{"formula": "MgRuSn4", "sg": "I4/mcm", "case": "neutral Mg interstitial, 24-atom cell", "xc": "DFT-PBEsol", "remark": "doubtful", "average DOS within approximately ±0.4 eV of the Fermi level [states/eV per atom]": 0.375}
{"formula": "wurtzite GaN", "sg": "P6_3mc", "observed": "band gap = 3.39 eV (2H, direct)", "xc": "PBE0@PBE", "theoretical band gap Eg [eV]": 3.86}
{"formula": "LaAu(010) surface", "sg": "Cmcm", "case": "film 11.4 angstroms in thickness", "xc": "vdW-DF", "E_vac − EF [eV]": 2.11}
{"formula": "In3GaAl2N6", "sg": "P3m1", "case": "H_i⁰ center, 36-atom simulation cell", "xc": "DFT-r2SCAN", "maximum host-atom displacement [angstrom]": 0.499}
{"formula": "Be6TeSe5", "sg": "Cm", "xc": "DFT (LDA)", "cell volume per atom [Å³/atom]": 17.3}
{"formula": "ThOSe", "sg": "P4/nmm", "observed": "a = 4.038, c = 7.019 Å (PbFCl type, X-ray diffraction)", "xc": "DFT-r2SCAN", "unit-cell edge length a [angstrom]": 4.039, "c [angstrom]": 7.069}
{"formula": "Pt2Ge", "sg": "P31m", "case": "Va_Pt⁰ center (10-fold site), 27-atom simulation cell", "xc": "DFT-PBEsol", "average outward displacement of the defect's nearest neighbors [angstrom]": -0.119, "maximum host-atom displacement [angstrom]": 0.246}
{"formula": "NaCl-type CrTe(001) surface", "case": "film 11.4 angstroms in thickness", "xc": "r2SCAN+rVV10", "remark": "doubtful: it includes the strain energy of another functional's geometry", "specific surface energy [J/m2]": 0.55}
{"formula": "ordered InAs0.5Sb0.5", "sg": "P-4m2", "case": "Sn_In center, site fraction 1/16", "xc": "DFT-PBE", "theoretical energy separation between the highest filled and lowest empty states [eV]": 0.000}
{"formula": "PtSeTe", "sg": "P3m1", "xc": "DFT-PBEsol", "unit-cell edge length a [angstrom]": 3.914, "c [angstrom]": 4.932, "density [g/cm3]": 10.19, "nearest-neighbor distance averaged over all atoms [angstrom]": 2.599, "minimum distance between any two atoms [angstrom]": 2.576}
{"formula": "TiPtPb", "sg": "F-43m", "xc": "MACE-MPA-0 (machine-learned potential)", "cell volume per atom [Å³/atom]": 21.3}
{"formula": "B1 SrO(001) surface", "case": "film 7.8 angstroms in thickness", "observed": "bulk SrO (rock-salt, Fm-3m): band gap = 5.9 eV", "xc": "DFT-HSE06", "theoretical band gap Eg [eV]": 3.34}
{"formula": "MgHgSeTe(11-20) surface", "sg": "R3m", "case": "film 11.1 angstroms in thickness", "xc": "DFT-HSE06", "VBM depth below vacuum [eV]": 5.83}
{"formula": "BaGeF6(11-20) surface", "sg": "R-3m", "case": "film 3.7 angstroms in thickness", "xc": "DFT-PBE", "VBM depth below vacuum [eV]": 8.74}
{"formula": "In3AlGa2N6", "sg": "P31m", "xc": "PBE+D3(BJ)", "average electron effective mass [mₑ]": 0.10}
{"formula": "CsRbK2Nb4O12", "sg": "I4/mmm", "xc": "PBE0", "theoretical band gap Eg [eV]": 3.39}
{"formula": "Al2InGaP3As", "sg": "Cm", "xc": "DFT-PBE", "theoretical widest band gap in the vicinity of the Fermi level [eV]": 1.284, "theoretical energy separation between the highest filled and lowest empty states [eV]": 1.284}
{"formula": "Y2PCl3", "sg": "P4/mmm", "case": "neutral Y vacancy, 24-atom cell", "xc": "DFT-PBEsol", "average outward displacement of the defect's nearest neighbors [angstrom]": 0.062, "maximum host-atom displacement [angstrom]": 0.098}
{"formula": "WN", "sg": "P6_3mc", "xc": "DFT-PBEsol", "average DOS within approximately ±0.4 eV of the Fermi level [states/eV per atom]": 0.658}
{"formula": "ordered In0.8Ga0.2P(11-20) surface", "sg": "R3m", "case": "film 6.2 angstroms in thickness", "xc": "DFT-PBE", "EA [eV]": 4.55}
{"formula": "In3AsSb2", "sg": "I-4m2", "case": "Va_As⁰ center, 30-atom simulation cell, with respect to the elemental phases", "xc": "SevenNet-l3i5 (machine-learned potential)", "formation energy E_f [eV]": 1.92}
{"formula": "ordered Si0.5Ge0.5(11-20) surface", "sg": "R3m", "case": "d_slab = 6.0 Å, hydrogen termination", "xc": "HSE06@PBE", "VBM depth below vacuum [eV]": 5.11}
{"formula": "ordered W0.5Mo0.5S2", "sg": "Cm", "case": "sheet, 2 ML", "observed": "W0.5Mo0.5S2 (alloy, P63/mmc): optical gap = 1.87 eV (1 layer, reflectance contrast at room temperature)", "xc": "GLLB-SC", "theoretical band gap Eg [eV]": 1.77}
{"formula": "Li4Ag4S3O", "sg": "Imm2", "xc": "DFT-PBE", "average electron effective mass [mₑ]": 0.39}